| Crystal | Space group | System | Method | Remark | Result | experiment |
|---|---|---|---|---|---|---|
| LuHfSbO6 | P312 | - | vdW-DF2 | - | E_form -2.98 eV per atom | - |
| CaCl2-type PtO2 | - | - | GGA-PBEsol | - | mean atomic volume 10.6 Å³ per atom | - |
| solid hydrogen peroxide (HO) | P41212 | +1.6% biaxial strain in the (110) plane | PET-OMat-S+D3(BJ) (machine-learned potential) | without LO-TO splitting | highest optical phonon frequency at Γ 3161 1/cm | - |
| InGaZnO4 | R3m | -1.5% uniaxial strain along [11-20] | GGA-PBEsol | - | elastic strain energy 1.328 meV atom⁻¹; σ (uniaxial, tension positive) -2.422 GPa | - |
| Ta3Nb4 | I4/mmm | +1.5% biaxial strain in the (110) plane | r²SCAN | - | electronic density of states near the Fermi level (within about 0.2 eV) 1.434 states/eV per atom; elastic strain energy 4.029 meV atom⁻¹; mean in-plane stress σ_∥ (positive = tensile) 2.276 GPa | - |
| tetragonal zircon BiVO4 | I41/amd | - | SCAN+rVV10 | - | mean atomic volume 14.2 Å³ per atom | volume = 14.63 Å³/atom (diffraction) |
| 2H-MoTe2 | P63/mmc | +0.75% uniaxial strain along [1-100] | rev-vdW-DF2 | - | unit-cell parameter a 3.568 Å; cell length c 14.08 Å; density 7.549 g/cm³; average nearest-neighbour interatomic distance 2.739 Å; shortest Te–neighbor distance in the first coordination shell 2.739 Å; distance from tellurium to the furthest atom in its first coordination sphere 2.744 Å | unstrained MoTe2 (P63/mmc): density = 7780 kg/m³; unstrained MoTe2 (P63/mmc): a = 3.52, c = 13.91 Å (single crystal, 100 K, single-crystal X-ray diffraction) |
| Ti4Ru3Cu | Pmmm | - | GGA-PBEsol | - | lowest optical-branch frequency at the BZ center (negative for an imaginary mode) 69.53 1/cm | - |
| Sc3InAlN5 | R3m | - | GGA-PBEsol | - | B_0 213 GPa | - |
| TiSiC2 | R3m | +1% biaxial strain in the (0001) plane | r²SCAN | - | lowest optical-branch frequency at the BZ center (negative for an imaginary mode) 89.21 1/cm; average ε_∞ 11.96; mean long-wavelength refractive index 3.459 | - |
| Mg5CdZn4Sn2 | I4/mmm | - | r²SCAN+rVV10 | - | E_form -0.03 eV per atom | - |
| Ca3AuN | Pm-3m | - | SOGGA | - | electronic density of states near the Fermi level (within about 0.2 eV) 0.506 states/eV per atom | - |